compound	symmetry	system	theory	remark	result	expt.
Co3NiSi8	C2/m	neutral Co vacancy (site 2 of 2), 36-atom cell	DFT (r2SCAN)	-	N(E) within ~0.4 eV of E_F 0.230 states/eV per atom	-
B2 AuZn	Pm-3m	-	r²SCAN+D3(BJ)	-	N(E) within ~0.4 eV of E_F 0.229 states/eV per atom	-
ordered Zr0.5Ti0.5Si2	No. 22	-	PW91	-	N(E) within ~0.4 eV of E_F 0.347 states/eV per atom	-
CHfMoN	No. 143	-	DFT (r2SCAN)	-	N(E) within ~0.4 eV of E_F 0.286 states/eV per atom	-
BaTe6Zr	No. 38	neutral tellurium vacancy (site 1 of 6), 32-atom cell	DFT (LDA)	-	N(E) within ~0.4 eV of E_F 0.406 states/eV per atom	-
lautite (AsCuS)	-	zinc-for-copper substitution, 12.5% Zn	PBE+D3(BJ)	-	N(E) within ~0.4 eV of E_F 0.121 states/eV per atom	-
Ga2AlPSb2	P3m1	-	PW91	-	N(E) within ~0.4 eV of E_F 0.062 states/eV per atom	-
InMnO3	P63/mmc	Sn substituting for Mn, 25% Sn	DFT-PBEsol	not the ground state; doubtful	N(E) within ~0.4 eV of E_F 0.170 states/eV per atom; spin polarisation of the electronic states near the Fermi level 19.28 %	-
C3Hf3NZr	No. 47	neutral carbon vacancy (next to 4 Hf and 2 Zr), 32-atom cell	revTPSS	-	N(E) within ~0.4 eV of E_F 0.192 states/eV per atom	-
CoFe7N2	No. 123	-	DFT (r2SCAN)	-	N(E) within ~0.4 eV of E_F 0.735 states/eV per atom; spin polarisation of the electronic states near the Fermi level -77.11 %; highest spin magnetic moment among all atomic sites 3.088 μB	-
InLaPtSi2	No. 25	germanium-for-silicon substitution (site 3 of 4), 12.5% Ge	rev-vdW-DF2	-	N(E) within ~0.4 eV of E_F 0.337 states/eV per atom	-
CGe	No. 5	aluminum-for-germanium substitution (site 1 of 3), 1 in 15	GFN1-xTB (tight binding)	-	N(E) within ~0.4 eV of E_F 0.293 states/eV per atom	-
CHf2O	No. 166	neutral oxygen vacancy, 28-atom cell	DFT-PBE	-	N(E) within ~0.4 eV of E_F 0.287 states/eV per atom	-
Al4CuTi	No. 65	neutral aluminum on the copper site, 24-atom cell	DFT-PBEsol	-	N(E) within ~0.4 eV of E_F 0.520 states/eV per atom	-
Al6CoRh3Ru2	No. 47	iron-for-rhodium substitution (8-fold site), 16.7% Fe	DFT (LDA)	-	N(E) within ~0.4 eV of E_F 0.438 states/eV per atom; spin polarisation of the electronic states near the Fermi level -29.27 %; net spin magnetization integrated over the cell 1.711 μB; highest spin magnetic moment among all atomic sites 1.537 μB	-
ordered Ta0.25Nb0.75C	No. 221	-	DFT-PBEsol	doubtful	N(E) within ~0.4 eV of E_F 0.351 states/eV per atom	-
B1 LaSb	-	neutral antimony vacancy, 32-atom cell	DFT-PBEsol	-	N(E) within ~0.4 eV of E_F 0.326 states/eV per atom	-
CuK2S4Ti	No. 187	-	DFT-PBEsol	-	N(E) within ~0.4 eV of E_F 0.471 states/eV per atom; spin polarisation of the electronic states near the Fermi level -20.22 %; highest spin magnetic moment among all atomic sites 0.229 μB	-
Mo3S6Se2Ta	No. 6	arsenic-for-sulfur substitution (site 1 of 6), 16.7% As	rev-vdW-DF2	-	N(E) within ~0.4 eV of E_F 0.368 states/eV per atom	-
Li3Mg2	No. 2	neutral lithium on the magnesium site, 35-atom cell	DFT-PBEsol	-	N(E) within ~0.4 eV of E_F 0.454 states/eV per atom	-
ordered TaSe1.5S0.5	No. 156	neutral sulfur on the selenium site (site 3 of 3), 24-atom cell	PBE+D3(BJ)	-	N(E) within ~0.4 eV of E_F 0.481 states/eV per atom	-
NbSSeTaTe2	No. 156	-	r²SCAN+D3(BJ)	-	N(E) within ~0.4 eV of E_F 0.699 states/eV per atom	-
Se2TaTe2W	No. 156	bismuth-for-selenium substitution (next to 3 W), 1 in 8	DFT (r2SCAN)	doubtful	N(E) within ~0.4 eV of E_F 0.483 states/eV per atom	-
GaInSe3	No. 155	zinc-for-gallium substitution, 1 in 6	DFT (LDA)	-	N(E) within ~0.4 eV of E_F 0.463 states/eV per atom	-
BaMn2Sb2	I4/mmm	-	DFT-PBE	not the ground state	N(E) within ~0.4 eV of E_F 0.855 states/eV per atom; spin polarisation of the electronic states near the Fermi level -32.38 %; highest spin magnetic moment among all atomic sites 3.422 μB	ordered moment 3.83 μB (for Mn, at 6 K, by neutron diffraction, on a single crystal)
Ge3Ir4Pd4Si5	No. 6	-	DFT-PBE	-	N(E) within ~0.4 eV of E_F 0.260 states/eV per atom	-
BrMo4S15Zr4	No. 156	-	DFT (r2SCAN)	doubtful	N(E) within ~0.4 eV of E_F 0.249 states/eV per atom	-
Ag2AuSn	No. 156	-	DFT (LDA)	doubtful	N(E) within ~0.4 eV of E_F 0.297 states/eV per atom	-
alpha-CTa2	-	neutral carbon vacancy, under -1.5% of biaxial strain in the (0001) plane, 27-atom cell	DFT-PBEsol	-	N(E) within ~0.4 eV of E_F 0.397 states/eV per atom	-
ZrTe2	P-3m1	Br substituting for Te, under -0.75% of biaxial strain in the (0001) plane, 12.5% Br	PBE+D3(BJ)	doubtful: the k-mesh, or the interpolation on it, may be too coarse	N(E) within ~0.4 eV of E_F 0.397 states/eV per atom	-
ordered PdGe0.5Si0.5	No. 31	under -3% of biaxial strain in the (010) plane (on the ordered crystal's own axes)	DFT-PBE	-	N(E) within ~0.4 eV of E_F 0.255 states/eV per atom	-
SeTa2	No. 129	neutral tantalum vacancy (8-fold site), 24-atom cell	r²SCAN+D3(BJ)	-	N(E) within ~0.4 eV of E_F 0.439 states/eV per atom	-